{"formula": "ZnSiN2", "sg": "R3m", "xc": "DFT-r2SCAN", "harmonic mean of the directional hole effective masses [m0]": 0.681}
{"formula": "B2 AlPd", "sg": "Pm-3m", "case": "under biaxial strain of +0.8% in the (001) plane", "xc": "DFT-PBEsol", "remark": "doubtful: the k-mesh, or the interpolation on it, may be too coarse", "atomic volume [A^3/atom]": 14.1}
{"formula": "Re2Y2CSi2", "sg": "C2/m", "case": "at 9 GPa", "xc": "MACE-MPA-0 (machine-learned potential)", "atomic volume [A^3/atom]": 16.1}
{"formula": "TaCo3Al2", "sg": "P4/mmm", "xc": "DFT-HSE06", "theoretical bandgap energy [eV]": 0.00}
{"formula": "Bi2Ba3O7", "sg": "I4/mmm", "xc": "MACE-MPA-0 (machine-learned potential)", "formation enthalpy [eV/atom]": -2.10}
{"formula": "SnY2MgO6", "sg": "P-6m2", "xc": "MACE-MPA-0 (machine-learned potential)", "remark": "without LO-TO splitting", "ω_max(Γ) [cm^-1]": 665}
{"formula": "Mg5Pd4Co", "sg": "P4/mmm", "xc": "MACE-MPA-0 (machine-learned potential)", "lowest zone-center optical phonon frequency (negative if imaginary) [cm^-1]": 59.25}
{"formula": "V2MnBaK2O8", "sg": "P-3m1", "case": "under biaxial strain of -2% in the (11-20) plane", "xc": "DFT-r2SCAN", "largest single-site spin moment (m_max) [μ_B]": 4.434, "E_strained − E_unstrained [meV/atom]": 6.263, "mean in-plane stress σ∥ (positive = tensile) [GPa]": -3.298}
{"formula": "VSnS2Se2", "sg": "P-3m1", "xc": "DFT (LDA)", "atomic volume [A^3/atom]": 20.1}
{"formula": "Al5In2As4Sb3", "sg": "R3m", "case": "uniaxially strained by +1.5% along [0001]", "xc": "SOGGA", "atomic volume [A^3/atom]": 27.0}
{"formula": "LuGaH4F2", "sg": "I4/mmm", "xc": "B3PW91", "theoretical lowest direct bandgap [eV]": 4.877}
{"formula": "Pb4SnS3Se2", "sg": "I4/mmm", "case": "at 1 GPa", "xc": "DFT-PBEsol", "atomic volume [A^3/atom]": 26.0}
{"formula": "GaFe4Pt4", "sg": "I4/mmm", "xc": "DFT-r2SCAN", "formation enthalpy [eV/atom]": -0.30}
{"formula": "Ni15CoFe4", "sg": "P4/mmm", "case": "at 6 GPa", "xc": "DFT-HSE06", "net spin moment [μ_B/atom]": 1.40}
{"formula": "monoclinic ZrO2", "sg": "P21/c", "xc": "rigid-ion Morse (force field)", "atomic volume [A^3/atom]": 11.8, "experiment": "volume = 11.72 Å³/atom (diffraction)"}
{"formula": "MgBa5", "sg": "C2/m", "xc": "DFT-PBEsol", "Debye temperature derived from elastic moduli [K]": 118.1}
{"formula": "C2H9N4S4P", "sg": "Cc", "xc": "HISS", "electron effective mass [m0]": 2.51}
{"formula": "ReCoS4", "sg": "Cmmm", "xc": "AM05", "electronic density of states near the Fermi level (within about 0.2 eV) [states/eV per atom]": 0.904}
{"formula": "TaMoRu2Ni2Si6", "sg": "Cm", "case": "+3% uniaxial strain along [001], other dimensions held", "xc": "DFT-r2SCAN", "theoretical bandgap energy [eV]": 0.00}
{"formula": "PtPdY4N4", "sg": "Cmmm", "xc": "DFT-HSE06", "remark": "doubtful: it includes the strain energy of another functional's geometry", "formation enthalpy [eV/atom]": -1.59}
{"formula": "C20H12Br2N4O4", "sg": "Cc", "xc": "rVV10", "lattice parameter a [Å]": 10.77, "lattice constant b [Å]": 9.374, "unit-cell parameter c [Å]": 18.21, "D_calc [g/cm³]": 1.937, "mean nearest-neighbour distance [Å]": 1.210, "β (conventional cell) [°]": 97.14, "experiment": "a = 11.369, b = 9.356, c = 18.41 Å (single crystal, 293.1 K, single-crystal diffraction, on the paper's own axes)"}
{"formula": "Cu7Ni", "sg": "I4/mmm", "xc": "DFT-r2SCAN", "bulk modulus [GPa]": 171}
{"formula": "SiH4", "sg": "C2/c", "xc": "MACE-MPA-0+D3(BJ) (machine-learned potential)", "atomic volume [A^3/atom]": 11.4}
{"formula": "K3RbMgP2", "sg": "R3m", "xc": "DFT-r2SCAN", "D_calc [g/cm³]": 1.813, "mean nearest-neighbour distance [Å]": 2.948, "lattice parameter a [Å]": 5.770, "unit-cell parameter c [Å]": 27.54, "avg. NN distance at the Mg site (2 neighbors) [Å]": 2.378}